First-principles data

| compound | space group | system | measured | method | volume per atom [Å³ per atom] |
|---|---|---|---|---|---|
| Zr2CN | C2/m | -0.8% uniaxial strain along [010] | - | MACE-MPA-0 (machine-learned potential) | 12.6 |
| HfTa₃O₈ | Pmmm | - | - | PET-MAD-S 1.6 (machine-learned potential) | 11.9 |
| GaAl₄P₅ | Cm | - | - | PET-OMAD-S+D3(BJ) (machine-learned potential) | 19.9 |
| Rb₂CrF₆ | Fm3̄m | +3% biaxial strain in the (001) plane | unstrained Rb2CrF6 (Fm-3m): volume 17.20 Å³/atom (diffraction) | DFT-PBEsol | 17.3 |
| α-cristobalite silicon dioxide | P4₁2₁2 | - | volume 14.36 Å³/atom (301 K, diffraction) | PET-OMAD-S (machine-learned potential) | 14.9 |
| Zr₂GeSiO₈ | Cmmm | - | - | DFT-PBEsol | 10.7 |
| α-cristobalite GeO2 | P41212 | - | GeO2 (P42/mnm): volume 9.20 Å³/atom (diffraction) | DFT (r2SCAN) | 14.7 |
| GaN (gallium(III) nitride) | P6₃/mmc | - | GaN (P63mc): volume 11.52 Å³/atom (diffraction) | GFN1-xTB (tight binding) | 11.3 |
| Ca2ZnN2 | I4/mmm | +2.4% biaxial strain in the (001) plane | unstrained Ca2ZnN2 (I4/mmm): volume 16.26 Å³/atom (diffraction) | PET-MAD-S 1.6 (machine-learned potential) | 16.6 |
| SrAl₂ZrO₆ | R32 | - | - | rigid-ion Morse (force field) | 10.4 |
| ErFe6Al6 | Immm | - | - | DFT-PBE | 14.0 |
| NbRu₃O₈ | Cmmm | -3% uniaxial strain along [100] | - | DFT-PBE | 10.9 |
| 6H-silicon carbide | P6₃mc | started as P63mc (form 2) | volume 10.36 Å³/atom (6-layer polytype, diffraction) | DFT-PBEsol | 10.4 |
| MgZn₃O₄ | Cm | +3% biaxial strain in the (001) plane | - | DFT-PBE | 12.6 |
| Ga₂TeSe | P6̄m2 | at 1 GPa | - | PET-MAD-S 1.6+D3(BJ) (machine-learned potential) | 26.3 |
| IrRh | Pmm2 | - | - | DFT (r2SCAN) | 14.0 |
| Co₃PtPd₈Ni₄ | R3m | - | - | CHGNet 0.3.0 (machine-learned potential) | 13.7 |
| hcp rhodium metal | P6₃/mmc | +1.6% uniaxial strain along [11-20] | unstrained Rh (Fm-3m): volume 13.75 Å³/atom (diffraction) | PET-OMat-S (machine-learned potential) | 14.2 |
| Cs2ClBr | R-3m | - | - | DFT (r2SCAN) | 45.9 |
| BaCd₂P₂ | P3̄m1 | +1% biaxial strain in the (11-20) plane | - | DFT-PBE | 26.5 |
| GaAs (gallium(III) arsenide) | P6₃/mmc | - | GaAs (F-43m): volume 22.59 Å³/atom (diffraction) | PBEsol+D3(BJ) | 18.1 |
| AlB2-type niobium diboride | P6/mmm | at 10 GPa | - | SevenNet-0 (machine-learned potential) | 9.1 |
| AlB₂ (aluminum diboride) | P6/mmm | - | - | PET-OMAD-S (machine-learned potential) | 8.5 |
| orthorhombic gadolinium scandate | - | +3% biaxial strain in the (001) plane | unstrained GdScO3 (Pnma): volume 12.47 Å³/atom (diffraction) | rigid-ion Morse (force field) | 13.1 |